TiO2 in P3121, +2% biaxial strain in the (0001) plane by GFN1-xTB (tight binding) => atomic volume 17.3 Å^3/atom; vs experiment: unstrained TiO2 (P42/mnm): volume = 10.39 Å³/atom (diffraction)